DFT results

When wurtzstannite copper zinc tin selenide is calculated with PET-MAD-S 1.6+D3(BJ) (machine-learned potential), the atomic volume is 23 A^3/atom. When Cu2ZnSnSe4 (I-42m) is measured, the volume is 22.93 Å³/atom (diffraction).
We ran PET-OMat-S (machine-learned potential) on ScGaAl$_{3}$N$_{5}$ (No. 44) and found that its atomic volume is 12 A^3/atom.
We ran HSE on Al$_{3}$NPAs (No. 156) and found that its atomic volume is 18 A^3/atom.
When KInO$_{2}$ (No. 194) is calculated with N12, the atomic volume is 14 A^3/atom.
We ran r²SCAN on K$_{2}$PtS$_{2}$ (No. 71) and found that its atomic volume is 24 A^3/atom. In the lab, it shows a volume of 23.82 Å³/atom (diffraction).
We ran optB88-vdW on 2H-WS2 (P63/mmc) and found that its atomic volume is 18 A^3/atom. When it is measured, the volume is 17.68 Å³/atom (diffraction).
We ran r²SCAN on NiRh2Ga3 (P4/mmm) and found that its atomic volume is 13 A^3/atom.
We ran HSE on Mg2ZnC3N6 (C2/m) (at 4 GPa) and found that its atomic volume is 10 A^3/atom.